DFT results

| formula | symmetry | system | functional | remark | result | expt. |
|---|---|---|---|---|---|---|
| Hf₄Co₄Ge₇ | I4/mmm, No. 139 | -1% biaxial strain in the (001) plane | PBE | - | energy relative to the unstrained cell 3.523 meV/atom; mean in-plane stress, positive in tension -3.779 GPa | - |
| HgPbS2 | P4/mmm | - | r2SCAN | - | density of states within about 0.2 eV of the Fermi level 0.202 states/eV per atom; mean Fermi velocity 7.491 10⁵ m/s | - |
| TiNbSi4 | F222 | +0.8% uniaxial strain along [100] | PBEsol | - | calculated band gap 0.0 eV | - |
| InBAsSb | P3m1, No. 156 | - | PW91 | - | volume 24 Å³/atom | - |
| ordered W₀.₂₅Mo₀.₇₅N | P6₃mc, No. 186 | at 5 GPa | PBEsol | - | volume 10 Å³/atom | - |
| BiLiO₃ | R3̄, No. 148 | - | revPBE | - | energy of formation -1.0 eV/atom | - |
| Al₂Ba₃Si₂ | Immm, No. 71 | - | r2SCAN | - | density of states within about 0.2 eV of the Fermi level 0.408 states/eV per atom | - |
| Nb₈C₃N₅ | Amm2, No. 38 | - | AM05 | - | density of states within about 0.4 eV of the Fermi level 0.423 states/eV per atom | - |
| CaTi2SnO6 | P4/mmm | - | PBEsol | - | lowest optical phonon at the zone centre (negative if imaginary) -169.5 cm⁻¹ | - |
| zinc-blende GaN | - | - | PET-OMAD-S (machine-learned potential) | without LO-TO splitting | top optical phonon 530 cm-1 | highest zone-centre phonon = 552 cm⁻¹ |
| Gd2O2Te | I4/mmm | - | PBEsol | - | largest spin moment on one atom 6.772 μB | - |
| L12 Fe3Pt | Pm-3m | - | PBEsol | - | lattice constant a 3.675 Å; density 12.13 g/cm³; mean distance to the nearest neighbour 2.599 Å | a = 3.87 Å (diffraction) |